Calculated properties

## Ta5Mo3N8 (Amm2)
r²SCAN results
formation energy per atom: -0.89 eV atom⁻¹

## C6H14N8NiO2 (No. 14), pressure: 2 GPa
rev-vdW-DF2 results
average volume per atom: 8.0 Å³ per atom
observed: C6H14N8NiO2 (P21/c) at ambient pressure: volume 8.97 Å³/atom (100 K, diffraction)

## In2AsP (Imm2)
r²SCAN results
formation energy per atom: -0.11 eV atom⁻¹

## Cs2GeCl3Br (No. 107)
LDA (VWN) results
calculated direct band gap: 1.554 eV

## Ni3AuIn5Sn3 (Cm)
r²SCAN results
formation energy per atom: -0.20 eV atom⁻¹

## TiBiO3 (No. 221)
PBEsol results
frequency of the lowest Γ-point optical mode (negative values denote imaginary frequencies): -75.74 1/cm

## CaWO4 (No. 88), uniaxial [001] strain of -3%
evGW0@r2SCAN results
calculated direct band gap: 6.577 eV

## RhCu4Al5 (C2/m), +3% biaxial strain in the (010) plane
HISS results
average DOS within approximately ±0.2 eV of the Fermi level: 0.223 states/eV per atom
energy relative to the unstrained structure: 19.13 meV/atom
mean in-plane stress (negative in compression): 6.578 GPa